First-principles data

When brookite titanium dioxide (uniaxial strain ε = -1% along [001]) is calculated with GGA-PBE, the a-axis lattice constant is 5.191 Å, the b lattice parameter is 9.299 Å, the unit-cell parameter c is 5.451 Å, the crystallographic density D$_x$ is 4.032 g cm⁻³, the mean distance to the closest neighbouring atom is 1.889 Å and the d$_{min}$(O–first shell) is 1.867 Å. Experiment gives TiO2 (oP24, Pbca) a = 9.19 Å (on the paper's own axes). Experiment gives unstrained TiO2 (brookite, Pbca) a density of 4 g/cm³.
When a sheet of ordered Zr$_{0.5}$Ti$_{0.5}$Se$_2$ is calculated with r²SCAN, the softest optical mode frequency at q = 0 (negative if unstable) is -64.88 cm^-1.
When EuMnO$_2$ [R$\bar{3}$m, no. 166] (ε$_{biax}$ = +2% in the (0001) plane) is calculated with GGA-PBE (remark: not the ground state; doubtful), the DOS within ~0.2 eV of E$_F$ is 1.016 states/eV per atom and the spin polarization near E$_F$ is 62.72 %.
We ran GGA-PBEsol on ordered Sn$_{1.5}$Ge$_{1.5}$N$_4$ [Pm, no. 6] (+2.25% biaxial strain parallel to (001), zero out-of-plane strain) and found that its CBM effective mass is 0.13 m0.
We ran HSE on CaCd$_2$P$_2$ [P$\bar{3}$m1, no. 164] and found that its calculated minimum direct band gap is 1.658 eV. Experiment gives it a band gap of 1.58 eV (powder, photoluminescence).
When Mn$_3$Pd$_5$Sn$_2$ [R$\bar{3}$m, no. 166] is calculated with GGA-PBE, the a-axis lattice constant is 4.512 Å and the unit-cell parameter c is 55.55 Å.
When ordered Mg$_{0.25}$Zn$_{0.75}$O [Pmm2, no. 25] (ε$_{biax}$ = +1.5% in the (001) plane) is calculated with SCAN, the CBM effective mass is 0.24 m0.
When a sheet of TaMoTe$_4$ (biaxial strain ε$_∥$ = +2%) is calculated with GGA-PBE, the mean distance to the closest neighbouring atom is 2.773 Å, the thickness d from the bottommost to the topmost atom is 3.675 Å, the d$_{min}$(Te–first shell) is 2.764 Å and the largest Te–ligand distance in the first coordination shell is 2.823 Å.
We ran PET-OMat-S (machine-learned potential) on Ba$_2$RuTaO$_6$ [P4/mmm, no. 123] and found that its second-order elastic constant C$_{44}$ is 80.89 GPa, its ν$_{VRH}$ is 0.266, its longitudinal sound speed in the polycrystalline material is 5.910 km s⁻¹, its shear sound speed (polycrystalline) is 3.337 km s⁻¹ and its θ$_D$^el is 461.1 K.
We ran optB88-vdW on barium hafnium sulfide (BaHfS$_3$) [Pm$\bar{3}$m, no. 221] (remark: doubtful: it includes the strain energy of another functional's geometry) and found that its formation energy per atom is -2.1 eV per atom.
When ordered AlP$_{0.5}$As$_{0.5}$ [P2$_1$3, no. 198] is calculated with r²SCAN (remark: doubtful: it includes the strain energy of another functional's geometry), the formation energy per atom is -0.5 eV per atom.
When ordered Hf$_{0.5}$Zr$_{0.5}$GeO$_4$ [C222, no. 21] is calculated with r²SCAN, the CBM effective mass is 0.55 m0.